PET-MAD-S 1.6 (machine-learned potential) predicts that In4AlGa3N7As (Pm, No. 6) has a K0 of 143 GPa.
LDA predicts that Pt3PdSi4 (Pm, No. 6) has a K0 of 197 GPa.
PBE predicts that MoNiAl2 (Fm-3m, No. 225) has a K0 of 157 GPa.
MACE-MPA-0 (machine-learned potential) gives LuYAl2O6 (Imm2) a K0 of 179 GPa.
PBE predicts that Y2InSn5 (I4/mmm, No. 139) has a K0 of 57 GPa.
PET-MAD-S 1.6+D3(BJ) (machine-learned potential) gives BaScGeH (P-6m2, No. 187) a K0 of 50 GPa.
PET-OMAD-S (machine-learned potential) gives Zr3Mo3Si2 (R32, No. 155) a K0 of 164 GPa.
PET-OMat-S (machine-learned potential) predicts that Ni3PSn2Cl (R3m, No. 160) has a K0 of 69 GPa.
PBEsol predicts that face-centered cubic aluminium has a K0 of 83 GPa. Experimentally, it has a bulk modulus of 70 GPa (approximate).
SevenNet-l3i5 (machine-learned potential) gives LaLuAl2O6 (P4/mmm, No. 123) a K0 of 200 GPa.
PET-MAD-S 1.6 (machine-learned potential) gives InGaSbAs (P3m1, No. 156) a K0 of 53 GPa.
PBE gives TaAl (R-3m, No. 166) a K0 of 150 GPa.
r2SCAN predicts that Al3NAs2 (I-4m2, No. 119) has a K0 of 101 GPa.
PET-OMat-S (machine-learned potential) predicts that Ba2PbP2 (Cmc2_1, No. 36) has a K0 of 31 GPa.
PET-OMAD-S (machine-learned potential) gives cubic mercury(II) fluoride a K0 of 105 GPa. As measured, HgF2 (Fm-3m) has a bulk modulus of 94.4 GPa (powder, high-pressure X-ray diffraction).
Stillinger-Weber (force field) predicts that CdHg2Zn5Te8 (Pm, No. 6) has a K0 of 50 GPa.
r2SCAN+rVV10 predicts that diamond (carbon) has a K0 of 457 GPa. In the lab, it shows a bulk modulus of 442 GPa (diamond, isothermal).
PET-OMat-S (machine-learned potential) predicts that Cd2SiGeO6 (R-3, No. 148) has a K0 of 197 GPa.
PBE+D3(BJ) gives ZrSSe (P3m1) a K0 of 38 GPa.
rVV10 gives zirconium(IV) selenide (I4_1/amd, No. 141) a K0 of 45 GPa.
MACE-MPA-0 (machine-learned potential) predicts that CuNi2O3 (Cmcm, No. 63) (remark: doubtful: it relaxed to a cell whose proportions differ from the given one's by over 8%) has a K0 of 197 GPa.
PBEsol gives Zn2HgSTe2 (P3m1, No. 156) a K0 of 51 GPa.
PET-MAD-S 1.6 (machine-learned potential) gives In4AlN5 (R3m, No. 160) a K0 of 148 GPa.
PBE+D3(BJ) predicts that NbTiS4 (P-6m2) has a K0 of 54 GPa.